Calculated properties

When W$_2$CuAl$_5$ (space group P4/mmm, no. 123) (+0.8% equibiaxial strain in (110)) is calculated with DFT-PBE (remark: doubtful), the mean density of states in a window of roughly ±0.2 eV centred on E$_F$ is 0.126 states/eV per atom and the ⟨σ$_∥$⟩ (tension positive) is 3.069 GPa.
We ran DFT (LDA) on rutile (titania) (-3% equibiaxial strain in (100)) (remark: without LO-TO splitting) and found that its top zone-centre optical mode is 831 1/cm. Measurements on unstrained TiO2 (rutile, P42/mnm) find a highest zone-centre phonon of 826 cm⁻¹ (Raman).
When AlNi (space group R$\bar{3}$m, no. 166) is calculated with DFT (LDA) (remark: without LO-TO splitting), the top zone-centre optical mode is 373 1/cm.
When ordered Ni$_2$Ge$_{0.5}$Si$_{0.5}$ (space group C2/m, no. 12) is calculated with MACE-MPA-0 (machine-learned potential), the volume is 11.4 A^3/atom.